Computed values

ZrPt₃S₆Se₂ (P3m1) was studied in PBE+D3(BJ), where its computed E_g equals 0.0 eV.

InGaAlN3 (Cmc21) (+1.5% biaxial strain in the (010) plane, other dimensions held) was studied in HSE06@PBE, where its computed E_g equals 2.4 eV.

Within TPSS, Zr₄CN₃ (Cmmm) is found to have a computed E_g of 0.0 eV.

ordered Hf₀.₅Zr₀.₅O₂ (I4̄m2) was studied in DFT (PBEsol), where its computed E_g equals 4.0 eV.

Experimentally, Ba0.5Sr0.5TiO3 (alloy, Pm-3m) has an optical gap of 3.2 eV (film, spin-coated at 8000 rpm on Si(100), annealed 850 C, reflectance Tauc plot). Within hybrid DFT (HSE06), ordered Ba₀.₅Sr₀.₅TiO₃ (Amm2) (+2.4% biaxial strain in the (001) plane) is found to have a computed E_g of 3.5 eV.

Within DFT (PBEsol), HfTa₃N₄ (P6̄m2) is found to have a computed E_g of 0.0 eV.

In the lab, unstrained RuS2 (Pa-3) shows a band gap of 1.3 eV (single crystal, optical). pyrite-type RuS2 (Pa-3) (-4.5% uniaxial strain along [111]) was studied in GW (G0W0@PBE), where its computed E_g equals 0.6 eV.

KScZr2O6 (Amm2) was studied in DFT (PBEsol), where its computed E_g equals 3.4 eV.